Ni3Sn4 (C2/m) was studied in PBE0, where its bulk elastic modulus equals 118 GPa.
In experiments on MgCO3 (R-3c), the bulk modulus is 103 GPa (calcite structure, powder, 300 K, high-pressure synchrotron XRD). magnesite (magnesium carbonate) was studied in SCAN, Reuss's bound, as under hydrostatic pressure, where its bulk elastic modulus equals 119 GPa.
Pb3Bi2S6 (Cmcm) was studied in revPBE+D3, where its bulk elastic modulus equals 55 GPa.
When V (Im-3m) is measured, the bulk modulus is 157 GPa (298 K, ultrasonic pulse superposition). vanadium (Im-3m) was studied in AM05, where its bulk elastic modulus equals 197 GPa.